Simulation summary

Calculations on orthorhombic Ag2SO4 [Fddd] with SevenNet-l3i5 (machine-learned potential) yield a formation energy of -0.9 eV/atom. In the lab, it shows a formation enthalpy of -716 kJ/mol (298.15 K, evaluated thermochemical table).